formula	space group	system	experiment	theory	remark	result
Ag₄InY	Cmmm, No. 65	-	-	r2SCAN	-	heat of formation -0.20 eV per atom
BaF₆Ni	R-3m, No. 166	biaxially strained by +1.5% in the (0001) plane	-	SevenNet-l3i5 (machine-learned potential)	-	energy difference ΔE with respect to the unstrained lattice 1.724 meV per atom; average of the two in-plane principal stresses (tension taken as positive) 1.241 GPa
BLaPt₃	P4mm, No. 99	-	-	TM	-	volume 16.4 Å3/atom
9R-SZn	-	-	SZn (phase not stated): hole mass = 0.57 m_e (weighted average)	TM	doubtful: the cell isn't fully relaxed	hole effective mass (harmonic mean over directions) 0.461 m0
SSb	F-43m, No. 216	-	-	OFR2	doubtful: it includes the strain energy of another functional's geometry	total energy with respect to the P-3m1 structure 552.4 meV per atom
Fe3Sn	P63/mmc	+0.5% biaxial strain in the (10-10) plane	unstrained Fe3Sn (P63/mmc): volume = 13.98 Å³/atom (diffraction)	HSEsol	doubtful	volume 14.2 Å3/atom
Hg₇Se₆Te	R3m, No. 160	-	-	SevenNet-l3i5 (machine-learned potential)	-	bulk modulus 41 GPa
AlGa₃SeTe₃	Cm, No. 8	biaxially strained by +0.5% in the (001) plane	-	HSE06+D3	-	d_max from Ga to its first coordination shell 2.652 Å; out-of-plane strain normal to (001) -0.367 %
Ge₂PtTi	Pmc2₁, No. 26	[010] axis strained uniaxially by +3%	-	PBEsol	-	d_max from Ge to its first coordination shell 2.842 Å; mean transverse strain ε_trans -1.734 %
Cd2Pb2SbPAs2	P1	-	-	PBEsol	-	heat of formation 0.11 eV per atom
CS₂	R-3m, No. 166	-	-	AFQMC	-	crystal binding energy relative to isolated atoms 4.184 eV per atom
ReSe₈Ti₃	P-3m1, No. 164	-	-	rev-vdW-DF2	-	DOS near EF (about ±0.4 eV) 0.579 states/eV per atom; spin polarization ratio near the Fermi energy 14.26 %; max. atomic spin moment ms 0.655 μB
LuO₃Sc	R3m, No. 160	-	-	LAK	-	hole effective mass (harmonic mean over directions) 0.950 m0
CoZn	Pmmn, No. 59	-	-	vdW-DF-cx	-	magnetic moment per atom 0.60 μ_B/atom
tetragonal MnRh₂Sb	-	-	-	r2SCAN	-	DOS near EF (about ±0.2 eV) 0.332 states/eV per atom; mean Fermi velocity ⟨vF⟩ 6.578 10⁵ m/s; spin polarization ratio near the Fermi energy 8.17 %; VRH shear modulus G 75.26 GPa; Young's modulus (Voigt–Reuss–Hill average) 198.5 GPa; second-order elastic constant C11 253.9 GPa
Ce₂S₂Te	I4/mmm, No. 139	-	-	HSE06	-	max. atomic spin moment ms 0.975 μB
N₆Zn	C2, No. 5	biaxially strained by -2% in the (001) plane	-	AM05	-	hole effective mass (harmonic mean over directions) 1.971 m0
CB4Cl6O	R3m	-	a = 11.15, c = 7.586 Å (292 K, diffraction)	HSE06+D3	-	lattice parameter a 11.21 Å; c-axis lattice parameter 7.607 Å; mass per unit volume 1.707 g/cc; average nearest-neighbor distance 1.613 Å
F₆LiNiRb₂	Fm-3m, No. 225	collinear AFM, moments changing sign from one (001) plane to the next	-	PBEsol+SOC	doubtful: the cells may differ in a second way, such as a distortion that only some of them made, so their differences needn't come from the stated change	theoretical bandgap 0.00 eV
AlC₂Fe₆Sn	Fm-3m, No. 225	-	-	MACE-MPA-0 (machine-learned potential)	-	heat of formation -0.06 eV per atom
ZnCN2	P63/mmc	-	-	LAK	doubtful	electron band mass 0.50 m0
IrNi	I4₁/amd, No. 141	-	-	SevenNet-0 (machine-learned potential)	without LO-TO splitting	highest Γ-point phonon frequency 209 cm^-1
BaCaCo₄Mg₄Sn₈Sr₂	I4/mmm, No. 139	-	-	MACE-MPA-0 (machine-learned potential)	-	lowest Γ-point phonon frequency excluding acoustic modes (imaginary reported as negative) -70.18 cm^-1
LiNbO₆Sc₂	P2₁/c, No. 14	-	-	HSE06	-	electron band mass 1.39 m0